First-principles data

Cl replacing Se (next to 1 Pt and 2 Zr) in a sheet of ZrPtS₂Se₂ (Cl doping level: 8.33%) was studied in PBEsol (remark: doubtful), where its work function equals 5.82 eV.

Within LDA, As replacing Se in TiSnS₃Se [P3m1] (substituted fraction x = 1/4) (remark: doubtful: it includes the strain energy of another functional's geometry) is found to have a substitution energy of 1.53 eV.

the In₂GaAl₂Sb₅(100) surface [Imm2] (film 6.8 angstroms in thickness) was studied in PBE, where its ionization potential equals 4.77 eV.

marcasite-type ruthenium diantimonide was studied in PBEsol, where its volume equals 21.0 Å³/atom. Experiment gives it a volume of 21.05 Å³/atom (diffraction).